Computed values

HfFeRhAl [F4̄3m, no. 216] by HSE06 => theoretical smallest direct gap 1.095 eV
HfZr [P6̄m2, no. 187], +3% biaxial strain in the (0001) plane by PBEsol (remark: without LO-TO splitting) => maximum zone-center phonon frequency (no LO-TO splitting) 145 cm⁻¹
Mo₃Cr₃Ge₂ [R32, no. 155] by r2SCAN => mass per unit volume 9.070 g/cm³, nearest-neighbor distance averaged over all atoms 2.436 Å, a-axis length 6.739 Å, unit-cell edge length c 8.228 Å, Mo-site bond length averaged over the 14 nearest neighbours 2.770 Å
MgHgZn₂Te₄ [Amm2, no. 38] by ωB97X => theoretical smallest direct gap 5.562 eV
Pt₅Ge [C2/m, no. 12] by r2SCAN => V/N 15.4 Å^3/atom
HfGe₂SiO₈ [Immm, no. 71] by SevenNet-0+D3(BJ) (machine-learned potential) => V/N 9.9 Å^3/atom
Hf2Zr6ON [Fm-3m], +0.5% uniaxial strain along [110] by r2SCAN => V/N 18.8 Å^3/atom
Be₈HfNb₃ [Fmmm, no. 69] by PBEsol+SOC => average DOS within approximately ±0.4 eV of the Fermi level 0.417 states/eV per atom
In₂Hf₂O₇ [C2/m, no. 12], on the lattice of Ga2Hf2O7 by BLYP => theoretical bandgap energy 1.93 eV
NbRu₂Al₆ [Fmmm, no. 69] by PBEsol => net magnetic moment μ 0.06 μ_B/atom
C₁₈H₁₂Br₄ [P1̄, no. 2] by PET-MAD-S 1.6+D3(BJ) (machine-learned potential) (remark: without LO-TO splitting) => maximum zone-center phonon frequency (no LO-TO splitting) 3211 cm⁻¹
Rb₂UBr₆ [Fm3̄m, no. 225], +3% biaxial strain in the (001) plane by r2SCAN => net magnetic moment μ 0.22 μ_B/atom
Pb₂Sn₂MgCdS₆ [C2, no. 5] by TASK (remark: doubtful) => effective mass of electrons 0.37 mₑ
PtAuIn3 [P2/m] by r2SCAN => average DOS within approximately ±0.2 eV of the Fermi level 0.289 states/eV per atom
Cd₂SnGeP₄ [P1, no. 1] by PET-OMat-S+D3(BJ) (machine-learned potential) => G_H 28.74 GPa, Hill-averaged Young's modulus 74.96 GPa, maximum zone-centre vibrational frequency of the computational cell 394.0 cm⁻¹, ΔE vs. I4̄ order 45.64 meV per atom, Poisson's ratio ν_H in the Hill approximation 0.304, v_L (polycrystal) 4.661 km/s
Cs₂Na₂HfS₄ [C222, no. 21] by AM05 => effective mass of electrons 0.48 mₑ
NaBiS2 [I41/amd], +1% uniaxial strain along [110], other dimensions held by LDA => theoretical smallest direct gap 0.848 eV; vs experiment: NaBiS2 (alloy, Fm-3m): band gap 1.4 eV (nanostructure, optical absorption)
Ba₆Cu₅O₁₅ [R32, no. 155] by r2SCAN => ΔE_f -1.70 eV/atom
In₂Al₂P₃Sb [Cm, no. 8] by r²SCANh => V/N 24.7 Å^3/atom
24R-SiC [R3m, no. 160] by GFN1-xTB (tight binding) => hole effective mass m_h* harmonically averaged over directions 0.881 mₑ; vs experiment: SiC (4H, P63mc): hole mass 1 m_e (density-of-states)
AgGa₂S₃I [Cm, no. 8] by LDA (remark: doubtful: it includes the strain energy of another functional's geometry) => ΔE_f -0.64 eV/atom
PbHgTe₂ [Amm2, no. 38] by LDA => average DOS within approximately ±0.2 eV of the Fermi level 0.588 states/eV per atom
SnCd₃STe₃ [P3m1, no. 156], +0.8% biaxial strain in the (11-20) plane by SevenNet-0 (machine-learned potential) => V/N 35.5 Å^3/atom
Ti2N2S [Cmc21], +1% uniaxial strain along [001] by HISS => theoretical bandgap energy 2.49 eV